silicon diselenide (SiSe2) (space group No. 122)
functional: AM05
theoretical direct gap Eg,dir: 2.485 eV

diamond cubic Si (space group Fd-3m), (111) surface, 6.3 Å film, hydrogen-capped
functional: SCAN
theoretical direct gap Eg,dir: 2.376 eV
observed: bulk Si (Fd-3m): smallest direct gap 3.4 eV (298 K, at Γ)

Hf2TiS6 (space group No. 12), sheet, layer count 2
functional: PBE+D3(BJ)
theoretical direct gap Eg,dir: 0.529 eV

ferroelectric orthorhombic hafnium dioxide (100), 7.8 Å thick layer
functional: SCAN
theoretical direct gap Eg,dir: 4.539 eV
observed: bulk HfO2 (phase not stated): smallest direct gap 5.9 eV

InGaS2 (space group No. 164)
functional: HSE06@PBE
theoretical direct gap Eg,dir: 1.886 eV

HfSnO4 (space group No. 14)
functional: r²SCAN+rVV10
theoretical direct gap Eg,dir: 3.296 eV

SnCd2F6 (space group No. 139)
functional: HSE06@PBE
theoretical direct gap Eg,dir: 4.037 eV

YSc2N3 (space group Immm), (010) surface, 7.0 Å film
functional: HSE06
theoretical direct gap Eg,dir: 1.246 eV

β-silicon carbide (110), H-capped slab of thickness 7.7 Å
functional: HSE06@PBE
theoretical direct gap Eg,dir: 3.159 eV
observed: bulk SiC (cubic, F-43m): smallest direct gap 6.0 eV (300 K)

GaAlAsSb (11-20) (space group No. 156), 8.4 Å thick layer
functional: r²SCAN
theoretical direct gap Eg,dir: 1.711 eV

Mo2SeS3 (space group Cm)
functional: HSE06
theoretical direct gap Eg,dir: 2.019 eV

WMoO6 (space group No. 31)
functional: LDA
theoretical direct gap Eg,dir: 2.122 eV

GaAl3O6 (space group R-3)
functional: PBE0@PBE
theoretical direct gap Eg,dir: 7.346 eV
observed: GaAl3O6 (alloy, R-3c): band gap 7.88 eV (film, XPS energy-loss onset)

InSbSTe2 (space group No. 160), sheet, layer count 2
functional: HSE06@PBE
theoretical direct gap Eg,dir: 1.232 eV

PbZnO2 (010) (space group No. 11), 5.5 Å thick layer
functional: r²SCAN
theoretical direct gap Eg,dir: 3.046 eV

Ga2Al3As5 (11-20) (space group No. 8), 4.0 Å thick layer
functional: LDA
theoretical direct gap Eg,dir: 1.980 eV